First-principles data

With r²SCAN+rVV10, we obtain for TaBi<sub>6</sub>O<sub>12</sub> in No. 148 a compression modulus of 91 GPa. Calculations on HgMg<sub>3</sub>Li in No. 63 with r²SCAN yield a compression modulus of 45 GPa. With r²SCAN+U, we obtain for NbCuO<sub>3</sub> in No. 12 a compression modulus of 54 GPa. With r²SCAN, we obtain for AlDy<sub>4</sub>S<sub>2</sub> in No. 63 a compression modulus of 79 GPa. With r²SCAN, we obtain for ordered NiGe<sub>0.25</sub>Si<sub>0.75</sub> in No. 11 a compression modulus of 172 GPa. With r²SCAN, we obtain for Ga<sub>3</sub>Rh<sub>2</sub>Ni in No. 123 a compression modulus of 198 GPa. Calculations on Y<sub>11</sub>Ge<sub>10</sub> in No. 139 with r²SCAN yield a compression modulus of 78 GPa. Calculations on Sb<sub>3</sub>AsTe<sub>6</sub> in No. 160 with r²SCAN+D4 yield a compression modulus of 29 GPa. With r²SCAN, we obtain for TiNb3B8 in P6/mmm a compression modulus of 287 GPa. With r²SCAN, we obtain for InNiMg<sub>4</sub> in No. 123 a compression modulus of 53 GPa. Calculations on SiS<sub>2</sub> in No. 227 with r²SCAN yield a compression modulus of 76 GPa. Calculations on Sb<sub>4</sub>S<sub>3</sub> in No. 62 with r²SCAN yield a compression modulus of 7 GPa. With r²SCAN+U, we obtain for W<sub>2</sub>GaNiO<sub>8</sub> in No. 7 a compression modulus of 198 GPa. With r²SCAN, we obtain for InNb<sub>8</sub>C<sub>4</sub> in No. 12 a compression modulus of 207 GPa. Measurements on ZnBa2TeO6 (12-layer polytype, R-3m) find a bulk modulus of 108 GPa (powder, synchrotron X-ray diffraction in a diamond anvil cell with neon). Calculations on ZnBa<sub>2</sub>TeO<sub>6</sub> in No. 12 with r²SCAN yield a compression modulus of 116 GPa. With r²SCAN+rVV10, we obtain for AgBC<sub>4</sub>N<sub>4</sub> in No. 215 a compression modulus of 40 GPa.